Relaxed structures from a DFT study of Hf on Si's site in Si3N4 (P63/m)

They can include metastable forms, forms that only their symmetry keeps from distorting, and reference structures, such as a clean host or a free molecule. Many lattices were held, and may come from another functional.

A supercell with the defect (1 Hf, 48 N and 35 Si atoms, charge -2), relaxed in r2SCAN:
84
Lattice="3.8027 -6.5864 5.8111 -7.6053 0 5.8111 -3.8027 -6.5864 -5.8111" pbc="T T T"
N -2.794 -8.74 -2.18
N -6.294 -6.402 -2.218
N -2.377 -4.579 -2.151
Si -3.981 -3.934 -2.034
N -1.081 -11.059 -1.1
Si -6.239 -5.46 -0.787
Si -3.601 -9.281 -0.733
N -5.164 -8.521 -0.727
N -9.023 -6.801 -0.747
N -1.463 -6.756 -0.742
Si -1.564 -5.037 -0.717
N -1.389 -2.026 -0.731
N -4.803 -4.495 -0.627
Hf -0.519 -10.479 0.725
N -7.599 -8.77 0.696
N -2.713 -8.814 0.723
N 0.018 -8.521 0.734
Si -6.013 -8.084 0.716
Si -8.985 -7.726 0.719
Si -1.397 -7.647 0.734
N -6.241 -6.375 0.724
N -3.852 -2.298 0.748
Si -2.258 -1.646 0.727
N -2.397 -4.607 0.751
Si -4.023 -3.994 0.782
Si -2.402 -11.944 1.963
Si -5.393 -11.671 2.156
N -3.85 -10.971 2.167
Si -3.595 -9.286 2.177
N -5.158 -8.515 2.168
N -9.008 -6.793 2.186
N -1.481 -6.763 2.213
Si -6.251 -5.441 2.181
Si 1.422 -5.422 2.237
Si -9.206 -5.062 2.171
Si -1.566 -5.043 2.208
N -4.822 -4.473 2.215
N -7.607 -4.384 2.2
N 0.026 -4.388 2.187
Si -7.411 -2.67 2.184
Si 0.214 -2.675 2.183
N -1.388 -2.028 2.185
N -1.06 -11.109 2.541
Si -7.775 -10.486 3.49
N -6.203 -11.194 3.594
N -7.589 -8.762 3.597
N -2.796 -8.764 3.631
Si -6.003 -8.089 3.633
Si 1.569 -8.074 3.644
Si -1.387 -7.752 3.641
Si -8.988 -7.737 3.634
N -6.212 -6.373 3.649
N -2.432 -4.611 3.639
Si -4.006 -3.915 3.62
N -6.586 -2.176 3.632
N -3.804 -2.213 3.612
Si -2.223 -1.488 3.618
Si -5.173 -1.159 3.619
N -0.011 -8.797 3.684
N 1.346 -6.389 3.654
N -4.816 -4.387 5.046
Si -5.396 -11.656 5.076
N -3.8 -10.977 5.065
Si -3.6 -9.271 5.082
N -5.17 -8.533 5.087
N -1.448 -6.813 5.093
Si -6.197 -5.412 5.098
Si -1.598 -5.084 5.081
N -7.577 -4.384 5.11
N -0.054 -4.384 5.062
Si -7.394 -2.667 5.085
Si 1.401 -5.349 5.284
N -6.189 -11.265 6.528
N -2.798 -8.777 6.539
Si -5.988 -8.029 6.547
Si -1.377 -7.774 6.536
N 1.253 -6.584 6.526
N -2.442 -4.63 6.518
Si -4.002 -3.9 6.477
N -6.591 -2.155 6.538
N -6.094 -6.311 6.55
N -4.811 -4.37 7.887
N -5.179 -8.538 7.999
N -1.443 -6.813 7.974

A supercell with the defect (1 Hf, 120 N and 89 Si atoms, charge -2), relaxed in r2SCAN:
210
Lattice="0 -13.1728 0 -11.408 -6.5864 0 0 0 -14.5277" pbc="T T T"
N -9.998 -17.847 -13.802
N -6.598 -15.369 -13.802
N -11.387 -15.095 -13.802
Si -9.787 -14.615 -13.802
Si -5.186 -14.35 -13.802
N -2.555 -13.164 -13.802
N -9.889 -12.886 -13.802
N -6.273 -11.223 -13.802
Si -7.824 -10.48 -13.802
Hf -0.534 -10.469 -13.802
N -7.607 -8.767 -13.802
N -2.712 -8.813 -13.802
N -10.401 -8.743 -13.802
Si -6.016 -8.095 -13.802
Si -8.993 -7.725 -13.802
Si -1.398 -7.64 -13.802
N -6.224 -6.377 -13.802
N -2.425 -4.614 -13.802
Si -4.041 -3.98 -13.802
N -3.863 -2.289 -13.802
Si -2.268 -1.639 -13.802
Si -2.414 -11.938 -12.552
Si -9.209 -18.238 -12.352
N -5.26 -13.396 -12.354
Si -5.42 -11.669 -12.35
N -5.164 -8.526 -12.355
N -7.607 -17.562 -12.327
Si -7.401 -15.849 -12.347
N -8.969 -15.114 -12.347
Si -10.006 -11.985 -12.345
N -11.402 -10.97 -12.346
N -3.872 -10.971 -12.332
N -8.631 -10.944 -12.334
Si -3.595 -9.288 -12.348
Si -11.209 -9.25 -12.347
N -9.007 -6.796 -12.333
N -1.471 -6.753 -12.319
Si -6.246 -5.44 -12.34
Si -1.594 -5.036 -12.335
N -4.817 -4.471 -12.336
N -1.403 -2.03 -12.341
N -1.07 -11.09 -11.982
N -9.983 -17.764 -10.855
N -11.401 -15.357 -10.854
N -6.583 -15.361 -10.893
Si -9.813 -14.681 -10.897
Si -5.182 -14.329 -10.901
N -9.99 -12.951 -10.899
N -2.481 -12.984 -10.922
N -6.252 -11.219 -10.887
Si -7.813 -10.487 -10.885
N -10.394 -8.751 -10.892
N -7.596 -8.776 -10.881
N -2.794 -8.751 -10.893
Si -6.003 -8.104 -10.895
Si -8.983 -7.741 -10.89
Si -1.388 -7.742 -10.893
N -6.206 -6.386 -10.883
N -2.426 -4.6 -10.88
Si -4.017 -3.92 -10.896
N -3.82 -2.214 -10.901
Si -2.238 -1.49 -10.908
Si -0.174 -10.506 -10.756
Si -2.412 -12.037 -9.495
Si -9.167 -18.241 -9.427
Si -7.386 -15.847 -9.443
N -8.966 -15.129 -9.441
N -5.231 -13.383 -9.442
Si -10.027 -12.009 -9.443
Si -5.384 -11.656 -9.449
N -8.629 -10.987 -9.435
N -3.797 -10.978 -9.438
Si -3.585 -9.271 -9.445
Si -11.213 -9.249 -9.446
N -5.173 -8.561 -9.441
N -9.003 -6.796 -9.431
N -1.406 -6.789 -9.436
Si -6.212 -5.437 -9.436
Si -1.59 -5.065 -9.44
N -7.58 -4.392 -9.416
N -4.809 -4.427 -9.436
N 0 -4.385 -9.439
N -1.386 -1.968 -9.447
N -1.006 -11.012 -9.34
N -10.001 -17.78 -7.975
N -11.393 -15.37 -7.972
N -6.578 -15.352 -7.988
Si -9.805 -14.689 -7.99
Si -5.18 -14.326 -7.993
N -9.996 -12.963 -7.991
N -2.407 -12.966 -7.995
N -6.224 -11.205 -7.99
Si -7.808 -10.504 -7.989
Si -0.19 -10.507 -7.951
N -10.394 -8.758 -7.99
N -7.601 -8.788 -7.984
N -2.781 -8.755 -7.989
Si -6.008 -8.115 -7.991
Si -8.984 -7.749 -7.988
Si -1.372 -7.746 -7.989
N -6.183 -6.391 -7.986
N -2.422 -4.617 -7.986
Si -4.005 -3.911 -7.991
N -3.803 -2.197 -7.989
Si -2.214 -1.506 -7.997
Si -9.169 -18.244 -6.538
Si -7.382 -15.85 -6.538
N -8.962 -15.134 -6.538
N -5.214 -13.378 -6.538
Si -10.024 -12.015 -6.538
Si -2.417 -12.027 -6.538
Si -5.384 -11.653 -6.538
N -11.404 -10.974 -6.538
N -8.618 -11.001 -6.538
N -3.796 -10.976 -6.538
N -1.009 -11.011 -6.538
Si -11.206 -9.254 -6.538
Si -3.583 -9.264 -6.538
N -5.173 -8.565 -6.538
N -9.002 -6.798 -6.538
N -1.4 -6.792 -6.538
Si -6.206 -5.438 -6.538
Si -1.586 -5.069 -6.538
N -7.581 -4.395 -6.538
N -4.808 -4.417 -6.538
N -1.38 -1.967 -6.538
N -10.001 -17.78 -5.101
N -11.393 -15.37 -5.104
N -6.578 -15.352 -5.088
Si -9.805 -14.689 -5.086
Si -5.18 -14.326 -5.083
N -9.996 -12.963 -5.085
N -2.407 -12.966 -5.081
N -6.224 -11.205 -5.085
Si -7.808 -10.504 -5.087
Si -0.19 -10.507 -5.125
N -10.394 -8.758 -5.086
N -7.601 -8.788 -5.091
N -2.781 -8.755 -5.087
Si -6.008 -8.115 -5.085
Si -8.984 -7.749 -5.087
Si -1.372 -7.746 -5.086
N -6.183 -6.391 -5.09
N -2.422 -4.617 -5.09
Si -4.005 -3.911 -5.085
N -3.803 -2.197 -5.086
Si -2.214 -1.506 -5.079
N -1.006 -11.012 -3.736
N -7.581 -4.392 -3.661
Si -9.167 -18.241 -3.649
Si -7.386 -15.847 -3.633
N -8.966 -15.129 -3.635
N -5.231 -13.383 -3.634
Si -10.027 -12.009 -3.633
Si -2.412 -12.037 -3.581
Si -5.384 -11.656 -3.627
N -8.629 -10.987 -3.641
N -3.797 -10.978 -3.638
Si -3.585 -9.271 -3.631
Si -11.213 -9.249 -3.63
N -5.173 -8.561 -3.635
N -9.003 -6.796 -3.644
N -1.406 -6.789 -3.64
Si -6.212 -5.437 -3.64
Si -1.59 -5.065 -3.636
N -4.809 -4.427 -3.64
N 0 -4.385 -3.637
N -1.386 -1.968 -3.629
Si -0.174 -10.506 -2.32
N -9.983 -17.764 -2.221
N -11.401 -15.357 -2.222
N -6.583 -15.361 -2.183
Si -9.813 -14.681 -2.178
Si -5.182 -14.329 -2.175
N -9.99 -12.951 -2.177
N -2.481 -12.984 -2.154
N -6.252 -11.219 -2.189
Si -7.813 -10.487 -2.191
N -10.394 -8.751 -2.184
N -7.596 -8.776 -2.194
N -2.794 -8.751 -2.183
Si -6.004 -8.104 -2.18
Si -8.983 -7.741 -2.186
Si -1.388 -7.742 -2.183
N -6.206 -6.386 -2.193
N -2.426 -4.6 -2.196
Si -4.017 -3.92 -2.18
N -3.82 -2.214 -2.176
Si -2.238 -1.49 -2.168
N -1.07 -11.09 -1.094
N -1.471 -6.753 -0.757
Si -9.209 -18.238 -0.724
N -7.607 -17.562 -0.749
Si -7.401 -15.849 -0.729
N -8.969 -15.114 -0.729
N -5.26 -13.396 -0.722
Si -10.006 -11.985 -0.731
Si -5.42 -11.669 -0.725
N -11.402 -10.97 -0.73
N -3.872 -10.971 -0.744
N -8.631 -10.944 -0.742
Si -3.595 -9.288 -0.728
Si -11.209 -9.25 -0.729
N -5.164 -8.526 -0.721
N -9.007 -6.796 -0.743
Si -6.246 -5.44 -0.736
Si -1.594 -5.036 -0.741
N -4.817 -4.471 -0.74
N -1.403 -2.029 -0.735
Si -2.414 -11.939 -0.524

A supercell with the defect (1 Hf, 48 N and 35 Si atoms, charge -2), relaxed in HSE06:
84
Lattice="3.7991 -6.5802 5.8041 -7.5982 0 5.8041 -3.7991 -6.5802 -5.8041" pbc="T T T"
N -2.787 -8.729 -2.178
N -6.286 -6.396 -2.218
N -2.374 -4.571 -2.15
Si -3.978 -3.928 -2.031
N -1.081 -11.047 -1.1
Si -6.232 -5.455 -0.788
Si -3.591 -9.272 -0.733
N -5.154 -8.512 -0.727
N -9.011 -6.791 -0.746
N -1.458 -6.745 -0.742
Si -1.561 -5.027 -0.717
N -1.385 -2.024 -0.731
N -4.798 -4.49 -0.627
Hf -0.523 -10.466 0.723
N -7.588 -8.76 0.694
N -2.705 -8.805 0.721
N 0.02 -8.512 0.732
Si -6.003 -8.077 0.713
Si -8.972 -7.715 0.718
Si -1.391 -7.635 0.732
N -6.232 -6.369 0.721
N -2.394 -4.599 0.75
N -3.846 -2.294 0.746
Si -2.253 -1.645 0.726
Si -4.019 -3.988 0.781
Si -2.4 -11.935 1.963
Si -5.386 -11.657 2.153
N -3.844 -10.961 2.163
Si -3.586 -9.277 2.173
N -5.148 -8.506 2.164
N -8.996 -6.783 2.183
N -1.476 -6.752 2.209
Si -6.245 -5.436 2.177
Si 1.422 -5.416 2.235
Si -9.196 -5.053 2.167
Si -1.562 -5.033 2.205
N -4.817 -4.468 2.211
N -7.598 -4.378 2.196
N 0.029 -4.382 2.183
Si -7.4 -2.665 2.18
Si 0.219 -2.671 2.179
N -1.383 -2.026 2.182
N -1.06 -11.096 2.537
Si -7.767 -10.474 3.484
N -6.196 -11.18 3.589
N -7.579 -8.752 3.591
N -2.79 -8.753 3.625
Si -5.993 -8.082 3.627
Si 1.571 -8.067 3.639
Si -8.974 -7.726 3.629
Si -1.382 -7.741 3.635
N -6.204 -6.367 3.644
N -2.429 -4.604 3.633
Si -4.002 -3.909 3.615
N -6.576 -2.171 3.627
N -3.798 -2.209 3.607
Si -2.217 -1.488 3.613
Si -5.163 -1.154 3.614
N -0.008 -8.786 3.679
N 1.346 -6.383 3.65
N -4.811 -4.381 5.039
Si -5.389 -11.641 5.069
N -3.794 -10.965 5.058
Si -3.592 -9.26 5.075
N -5.161 -8.523 5.08
N -1.445 -6.803 5.086
Si -6.191 -5.407 5.091
Si -1.595 -5.076 5.074
N -7.567 -4.377 5.103
N -0.052 -4.379 5.055
Si -7.383 -2.663 5.078
Si 1.4 -5.346 5.274
N -6.185 -11.252 6.519
N -2.792 -8.765 6.53
Si -5.979 -8.021 6.539
Si -1.371 -7.763 6.527
N 1.253 -6.577 6.518
N -6.087 -6.304 6.542
N -2.439 -4.622 6.51
Si -3.998 -3.893 6.467
N -6.581 -2.149 6.529
N -4.805 -4.365 7.876
N -5.17 -8.527 7.989
N -1.44 -6.804 7.964

A supercell with the defect (1 Hf, 48 N and 35 Si atoms, charge -2), relaxed in PBEsol:
84
Lattice="3.8129 -6.6042 5.8211 -7.6259 0 5.8211 -3.8129 -6.6042 -5.8211" pbc="T T T"
N -2.787 -8.758 -2.185
N -6.316 -6.426 -2.233
N -2.39 -4.58 -2.157
Si -4.001 -3.938 -2.036
N -1.1 -11.076 -1.101
Si -6.265 -5.483 -0.793
Si -3.592 -9.311 -0.735
N -5.162 -8.546 -0.73
N -9.044 -6.804 -0.748
N -1.464 -6.763 -0.744
Si -1.57 -5.037 -0.718
N -1.382 -2.04 -0.734
N -4.826 -4.513 -0.631
Hf -0.537 -10.496 0.724
N -2.694 -8.852 0.723
N -7.615 -8.79 0.695
N 0.027 -8.547 0.735
Si -6.02 -8.114 0.715
Si -8.998 -7.733 0.72
Si -1.388 -7.66 0.735
N -6.263 -6.4 0.721
N -3.862 -2.309 0.749
Si -2.259 -1.668 0.728
N -2.408 -4.61 0.752
Si -4.045 -4.008 0.784
Si -2.416 -11.99 1.968
Si -5.412 -11.692 2.159
N -3.858 -11.004 2.172
Si -3.587 -9.317 2.179
N -5.156 -8.54 2.169
N -9.028 -6.795 2.188
N -1.482 -6.771 2.215
Si -6.28 -5.464 2.183
Si 1.425 -5.443 2.245
Si -9.239 -5.059 2.172
Si -1.57 -5.043 2.212
N -4.847 -4.49 2.219
N -7.631 -4.393 2.202
N 0.031 -4.4 2.19
Si -7.415 -2.676 2.187
Si 0.232 -2.684 2.186
N -1.381 -2.043 2.188
N -1.075 -11.131 2.54
Si -7.804 -10.504 3.494
N -6.227 -11.213 3.6
N -7.605 -8.78 3.598
N -2.788 -8.787 3.636
Si -6.008 -8.119 3.637
Si -1.38 -7.762 3.645
Si -9.001 -7.745 3.639
N -2.444 -4.615 3.643
Si -4.027 -3.922 3.624
N -6.587 -2.179 3.638
N -3.809 -2.216 3.617
Si -2.219 -1.502 3.623
Si -5.174 -1.15 3.625
N -0.006 -8.817 3.692
Si 1.582 -8.104 3.651
N -6.233 -6.398 3.656
N 1.35 -6.411 3.669
Si -5.417 -11.671 5.085
N -3.811 -11.005 5.074
Si -3.593 -9.296 5.09
N -5.171 -8.559 5.095
N -1.45 -6.821 5.101
Si -6.218 -5.435 5.108
Si -1.607 -5.087 5.089
N -7.594 -4.394 5.119
N -4.839 -4.397 5.053
N -0.053 -4.398 5.067
Si -7.397 -2.675 5.093
Si 1.398 -5.375 5.29
N -6.225 -11.277 6.537
N -2.791 -8.797 6.55
Si -1.366 -7.785 6.546
N 1.245 -6.615 6.536
N -2.454 -4.631 6.529
Si -4.022 -3.904 6.485
N -6.594 -2.156 6.549
Si -5.992 -8.059 6.559
N -6.105 -6.334 6.565
N -4.834 -4.376 7.899
N -5.18 -8.563 8.015
N -1.445 -6.821 7.987
